{"compound": "ScO₂ (scandium dioxide)", "space_group": "Fm3̄m, No. 225", "method": "HSE06", "volume [Å³/atom]": 10.7}
{"compound": "PbSnMo₆", "space_group": "P4/mmm, No. 123", "method": "PBEsol", "volume [Å³/atom]": 16.6}
{"compound": "Al₅Nb", "space_group": "R32, No. 155", "method": "LDA", "volume [Å³/atom]": 15.8}
{"compound": "AlB2-type tantalum diboride", "system": "-1% uniaxial strain along [0001]", "method": "PBEsol", "volume [Å³/atom]": 9.0, "expt.": "unstrained TaB2 (P6/mmm): volume 8.90 Å³/atom (diffraction)"}